monoclinic ordered GeS<sub>0.2</sub>Se<sub>0.8</sub> [C2/m] by HSE06 => formation energy from the elements -0.14 eV per atom
KZn2BO3Cl2 [R32], +1.5% biaxial strain in the (0001) plane by PBE0 => calculated minimum direct band gap 6.616 eV, energy relative to the unstrained structure 3.211 meV per atom, average in-plane normal stress (+ tensile, − compressive) 1.640 GPa
orthorhombic Cu<sub>2</sub>CdSiS<sub>4</sub> [Pmn2<sub>1</sub>], -1.5% [010] uniaxial strain by r²SCAN => volume per atom 19.0 Å³/atom [observed: unstrained Cu2CdSiS4 (Pmn21): volume = 19.24 Å³/atom (diffraction)]
BaSrB2S5 [P1] by DSH => calculated electronic band gap 4.63 eV
rhombohedral CsLi<sub>2</sub>Sb [R-3m] by HSE06 => calculated electronic band gap 1.22 eV
rhombohedral ordered Sc<sub>0.5</sub>Ga<sub>0.5</sub>N [R-3m], -2% [0001] uniaxial strain by PBEsol => volume per atom 10.2 Å³/atom
tetragonal AlZrIn<sub>6</sub> [P4/mmm] by PET-MAD-S 1.6 (machine-learned potential) => Hill shear modulus 21.62 GPa, VRH Young's modulus 58.11 GPa, single-crystal elastic constant C11 93.20 GPa, single-crystal elastic constant C12 49.56 GPa, single-crystal elastic constant C13 48.55 GPa, single-crystal elastic constant C33 80.89 GPa
Ta3VGa4 [Cm] by r²SCAN => mass density 11.50 g cm⁻³, ⟨d<sub>NN</sub>⟩ 2.549 Å, unit-cell edge length a 6.529 Å, lattice constant b 7.845 Å, cell length c 5.227 Å, ∠(a, c) of the conventional cell 109.8 deg
tetragonal HfPS [P4/nmm] by optB86b-vdW => DOS within ~0.2 eV of E<sub>F</sub> 0.281 states/eV per atom, Hill shear modulus 57.37 GPa, VRH Young's modulus 150.2 GPa, single-crystal elastic constant C11 178.6 GPa, single-crystal elastic constant C12 107.4 GPa, single-crystal elastic constant C13 101.3 GPa
monoclinic K<sub>4</sub>InI<sub>3</sub>Br<sub>2</sub> [C2/m] by r²SCAN => average ε<sub>∞</sub> 3.222, orientationally averaged refractive index in the long-wavelength limit 1.795
Ge7Si9 [R3m] by r²SCAN => min. optical phonon freq. at Γ (imag. as negative) 41.58 cm^-1, orientation-averaged phonon thermal conductivity at room temperature 42.86 W/mK, κ<sub>lat</sub> ⊥ c at room temperature 51.12 W/mK, lattice contribution to the c-axis thermal conductivity at room temperature 26.33 W/mK, isotopically pure lattice thermal conductivity κ<sub>pure</sub> at room temperature, averaged over x, y and z 48.81 W/mK
tetragonal Fe<sub>4</sub>TiSi<sub>3</sub> [P4/mmm] by PBEsol+DMFT => calculated electronic band gap 0.00 eV
wurtzite zinc telluride, under biaxial strain of +3% in the (11-20) plane, other dimensions fixed by bond-order (force field) (remark: without LO-TO splitting) => highest optical phonon frequency at Γ 226 cm^-1 [observed: unstrained ZnTe (zinc blende, F-43m): highest zone-centre phonon = 177 cm⁻¹ (single crystal, 300 K, off-resonance Raman)]
RuCd2 [P4/mmm] by MACE-MPA-0 (machine-learned potential) => compression modulus 75 GPa
trigonal GeSi<sub>5</sub>C<sub>5</sub>Sn [P3m1], ε<sub>biax</sub> = +1.6% in the (0001) plane by GFN1-xTB (tight binding) => DOS within ~0.4 eV of E<sub>F</sub> 0.067 states/eV per atom, energy relative to the unstrained structure 7.035 meV per atom, average in-plane normal stress (+ tensile, − compressive) 5.253 GPa
tetragonal Ag<sub>3</sub>CuAl<sub>4</sub> [P4/mmm] by PBEsol => min. optical phonon freq. at Γ (imag. as negative) 29.05 cm^-1